Computed values

Within PBEsol, Co3Cu (I4/mmm) (+0.8% biaxial strain in the (110) plane) is found to have a net spin moment of 1.25 μ_B/atom.

Within PBEsol, a sheet of HfVSe2Te2 is found to have an average nearest-neighbor distance ⟨d_NN⟩ of 2.603 angstrom, a thickness excluding van der Waals radii of 3.421 angstrom, a lattice constant a of 3.627 angstrom, a cell parameter along the b axis of 6.237 angstrom and a ⟨d_NN⟩ (V site, 6-fold coordination) of 2.628 angstrom.

Within LDA, WS2 (P6_3/mmc) is found to have a theoretical minimum direct band gap of 1.807 eV. Experimentally, it has a smallest direct gap of 1.97 eV (spectroscopic ellipsometry).

Within PBE, a freestanding sheet of CdCl2 is found to have a theoretical electronic band gap of 3.89 eV.

Within EAM (force field), Co3NiCu (R3m) (-0.8% uniaxial strain along [0001]) is found to have an energy relative to the unstrained structure of 0.574 meV/atom and a uniaxial tensile stress (negative in compression) of -2.072 GPa.

Within HSE06@PBE, a freestanding sheet of InGaSe2 (+1% biaxial strain in its plane) is found to have an electron affinity χ of 3.92 eV.

A sheet of GeSe (on the lattice of GeS) was studied in PBEsol, where its average nearest-neighbor distance ⟨d_NN⟩ equals 2.518 angstrom, its thickness excluding van der Waals radii equals 2.713 angstrom and its ⟨d_NN⟩ (Se site, 3-fold coordination) equals 2.596 angstrom.

Within MACE-MPA-0 (machine-learned potential), CoZrSi2 (Pmn2_1) is found to have a ΔE_f of -0.61 eV/atom.

Within HSE06+D3(BJ), GaAlBi2 (P3m1) is found to have a theoretical electronic band gap of 0.00 eV.

Within PBEsol, Co (Fm-3m) is found to have a density of states within about 0.2 eV of the Fermi energy of 1.140 states/eV per atom, a mean carrier speed at the Fermi energy of 3.760 10⁵ m/s, a spin polarization near the Fermi level of -73.15 %, a Hill-averaged shear modulus G_H of 120.3 GPa, a VRH Young's modulus of 310.5 GPa and an elastic constant C11 of 343.9 GPa. When it is measured, the Young's modulus is 199.7 GPa (β (fcc), 298 K) and the C11 is 225 GPa (298 K). When Co (P63/mmc) is measured, the shear modulus is 75 GPa.

HfPtSi (F-43m) (+2% biaxial strain in the (110) plane) was studied in PBE, where its static ε_r equals 20.1.

PdO (P42/mmc) (on the lattice of NiO) was studied in LDA, where its density of states within about 0.2 eV of the Fermi energy equals 0.115 states/eV per atom.

MgZn5O6 (Cm) (+2.4% uniaxial strain along [100]) was studied in PBE, where its lattice constant a equals 17.44 angstrom, its cell parameter along the b axis equals 3.256 angstrom, its unit-cell parameter c equals 5.235 angstrom, its mass density equals 4.994 g/cc, its average nearest-neighbor distance ⟨d_NN⟩ equals 2.001 angstrom and its shortest Mg–neighbor distance in the first coordination shell equals 1.984 angstrom.

Mn2CoAuGe2 (P-6m2) was studied in r²SCAN (remark: not the ground state), where its net spin moment equals 1.41 μ_B/atom.

Tl2TeCl6 (Fm-3m) (+1% uniaxial strain along [001]) was studied in PBE, where its effective mass of electrons equals 0.45 m_e.

Within LDA, Si2CGe (I-42d) (-1% biaxial strain in the (001) plane) is found to have a volume of 14.3 Å3/atom.

Pd3Sn (Pm-3m) (on the lattice of Ti3Sn) was studied in HSE06, where its theoretical electronic band gap equals 0.00 eV.

Within PBE, Si2TaGeO8 (Pmm2) is found to have a density of states within about 0.4 eV of the Fermi energy of 0.165 states/eV per atom.

Ga3NO3 (R-3m) was studied in HSE06@PBE, where its theoretical minimum direct band gap equals 3.068 eV.

Within HSE06, InScN2 (P3m1) is found to have a theoretical electronic band gap of 2.37 eV.

Within PBEsol, C15 ScAl2 (at 5 GPa) is found to have a lattice constant a of 7.408 angstrom, a mass density of 3.232 g/cc, an average nearest-neighbor distance ⟨d_NN⟩ of 2.770 angstrom, a shortest Sc–neighbor distance in the first coordination shell of 3.071 angstrom, a largest Sc–ligand distance in the first coordination shell of 3.208 angstrom and a relative change in volume ΔV/V_0 of -4.781 %. Experimentally, ScAl2 (Fd-3m) at ambient pressure has a density of 3.017 g/cm³ (X-ray density). Experimentally, ScAl2 (MgCu2 type, Fd-3m) at ambient pressure has a = 7.579 Å.

CuBiCl4 (C2/m) was studied in PBEsol0, where its theoretical minimum direct band gap equals 2.220 eV.

MgCdTe2 (P4/mmm) was studied in LDA, where its lowest zone-center optical phonon frequency (negative if imaginary) equals 30.79 cm-1.

lonsdaleite-type Sn was studied in r²SCAN, where its volume equals 35.3 Å3/atom. Experiment gives Sn (I41/amd) a volume of 27.05 Å³/atom (diffraction).

Within MEAM (force field), Mn3Fe3Ni4 (P4/mmm) is found to have a lowest zone-center optical phonon frequency (negative if imaginary) of 50.92 cm-1.

Within SCAN, MoMnP2 (P-3m1) (on the lattice of CrMnP2) is found to have a density of states within about 0.2 eV of the Fermi energy of 0.424 states/eV per atom, a mean carrier speed at the Fermi energy of 4.615 10⁵ m/s, a spin polarization near the Fermi level of 1.97 % and a largest on-site spin moment of 1.924 Bohr magnetons.

Within SevenNet-0 (machine-learned potential), HgZnSn2O6 (R3) is found to have a lowest zone-center optical phonon frequency (negative if imaginary) of 60.74 cm-1.

InGaO3 (Cm) (+2.4% biaxial strain in the (001) plane) was studied in PBEsol, where its largest In–ligand distance in the first coordination shell equals 2.223 angstrom and its ε_zz (z normal to the (001) plane) equals -1.151 %.

NbWGeSi3 (Cm) was studied in r²SCAN, where its lattice constant a equals 8.686 angstrom, its cell parameter along the b axis equals 3.270 angstrom, its unit-cell parameter c equals 6.555 angstrom, its mass density equals 8.337 g/cc, its average nearest-neighbor distance ⟨d_NN⟩ equals 2.640 angstrom and its lattice parameter β (conventional cell) equals 111.9 degrees.

La2MnFeO6 (R-3) was studied in PET-OMat-S (machine-learned potential), where its volume equals 12.4 Å3/atom.

Within LDA, HfTaPd2Si4 (Pm) is found to have a density of states within about 0.2 eV of the Fermi energy of 0.316 states/eV per atom.

Within PBEsol, cubic SrTiO3 (Pm-3m) (at 1.5 GPa) (remark: without LO-TO splitting) is found to have an ω_max(Γ) of 542 cm-1. When SrTiO3 (cubic perovskite, Pm-3m) at ambient pressure is measured, the highest zone-centre phonon is 546.1 cm⁻¹ (single crystal, 300 K, FTIR reflectivity).